Computed values

Q: What does DFT-LDA give for zinc-blende GaP in F$\bar{4}$3m?
A: The mean atomic volume is 19.7 Å3/atom.
Experimentally, GaP (F-43m) has a volume of 20.24 Å³/atom (diffraction).

Q: What does PET-MAD-S 1.6+D3(BJ) (machine-learned potential) give for monoclinic ordered WSe$_{0.25}$S$_{1.75}$ in Cm?
A: The mean atomic volume is 18.3 Å3/atom.

Task: estimate the GGA-PBEsol result for smithsonite (ZnCO$_{3}$) (under 5 GPa).
Answer: mean atomic volume 9.0 Å3/atom
Experiment gives ZnCO3 (R-3c) at ambient pressure a volume of 9.39 Å³/atom (diffraction).

Task: estimate the GGA-PBEsol result for orthorhombic ordered Ge$_{0.5}$Sn$_{0.5}$Ta$_{2}$C$_{2}$ in Imm2.
Answer: mean atomic volume 16.0 Å3/atom

Q: What does PET-OMAD-S (machine-learned potential) give for brookite TiO2 in Pbca?
A: The mean atomic volume is 10.6 Å3/atom.
As measured, it has a volume of 10.72 Å³/atom (diffraction).

Q: What does GGA-PBEsol give for In4PAs3 in R3m (at 2 GPa)?
A: The mean atomic volume is 26.7 Å3/atom.

Q: What does SevenNet-l3i5 (machine-learned potential) give for rhombohedral AlF$_{3}$?
A: The mean atomic volume is 11.5 Å3/atom.
Experiment gives it a volume of 10.90 Å³/atom (diffraction).

Q: What does GGA-PBEsol give for hexagonal yttrium zinc silicide (YZnSi) in P$\bar{6}$2m?
A: The mean atomic volume is 18.5 Å3/atom.

Task: estimate the GGA-PBEsol result for monoclinic ruthenium cobalt nickel silicide (Ru$_{2}$Co$_{2}$NiSi$_{10}$) in Cm.
Answer: mean atomic volume 13.5 Å3/atom

Task: estimate the GGA-PBE result for orthorhombic TiGeSi in F222.
Answer: mean atomic volume 15.2 Å3/atom

Task: estimate the PET-MAD-S 1.6 (machine-learned potential) result for orthorhombic ordered In$_{0.75}$Al$_{0.25}$P$_{0.75}$Sb$_{0.25}$ in Amm2.
Answer: mean atomic volume 26.5 Å3/atom

Q: What does GGA-PBE give for rhombohedral lithium zirconium molybdenum oxide (Li$_{2}$ZrMoO$_{6}$) in R3 (under 5 GPa)?
A: The mean atomic volume is 10.6 Å3/atom.

Q: What does GGA-PBE give for orthorhombic ordered W$_{0.5}$Mo$_{0.5}$O$_{3}$ in Pmm2?
A: The mean atomic volume is 14.4 Å3/atom.

Task: estimate the r²SCAN result for WO3 in Pm-3m (-0.5% uniaxial strain along [110]).
Answer: mean atomic volume 13.7 Å3/atom
In the lab, unstrained WO3 (P21/c) shows a volume of 13.22 Å³/atom (diffraction).

Q: What does DFT-LDA give for h-BN in P6$_{3}$/mmc (uniaxial strain ∥ [1$\bar{1}$00]: +1%)?
A: The mean atomic volume is 8.8 Å3/atom.
As measured, unstrained BN (P63/mmc) has a volume of 9.04 Å³/atom (diffraction).

Task: estimate the vdW-DF-cx result for tetragonal Ru-Co-Al compound RuCoAl$_{2}$ in P4/mmm.
Answer: mean atomic volume 12.6 Å3/atom

Task: estimate the PET-OMat-S+D3(BJ) (machine-learned potential) result for trigonal ordered WS$_{1.5}$Se$_{0.5}$ in P3m1 (under 4.5 GPa).
Answer: mean atomic volume 17.0 Å3/atom

Task: estimate the GGA-PBEsol result for monoclinic lanthanum yttrium scandium oxide (LaYSc$_{2}$O$_{6}$) in Cm (uniaxial strain ∥ [100]: +1.5%).
Answer: mean atomic volume 13.1 Å3/atom

Task: estimate the MACE-MPA-0 (machine-learned potential) result for rhombohedral Cs$_{6}$OCl$_{4}$ in R$\bar{3}$c (under biaxial strain of +2% in the (0001) plane).
Answer: mean atomic volume 42.0 Å3/atom
Measurements on unstrained Cs6OCl4 (R-3c) find a volume of 38.18 Å³/atom (diffraction).

Task: estimate the GGA-PBEsol result for NbZrO4 in P4/mmm (+3.6% uniaxial strain along [110]).
Answer: mean atomic volume 10.7 Å3/atom

Task: estimate the PET-MAD-S 1.6 (machine-learned potential) result for cubic ordered Ba$_{0.5}$Sr$_{0.5}$HfO$_{3}$ in Fm$\bar{3}$m (under biaxial strain of +1% in the (111) plane).
Answer: mean atomic volume 14.4 Å3/atom

Task: estimate the GGA-PBEsol result for orthorhombic lanthanum germanide (La$_{3}$Ge$_{7}$) in Cmmm.
Answer: mean atomic volume 22.6 Å3/atom

Task: estimate the PET-MAD-S 1.6 (machine-learned potential) result for D022 TiAl$_{3}$ in I4/mmm.
Answer: mean atomic volume 15.6 Å3/atom

Q: What does SevenNet-l3i5 (machine-learned potential) give for monoclinic PdCo$_{3}$GeSi$_{3}$ in Pm (remark: doubtful: it relaxed to a cell whose proportions differ from the given one's by over 8%)?
A: The mean atomic volume is 12.9 Å3/atom.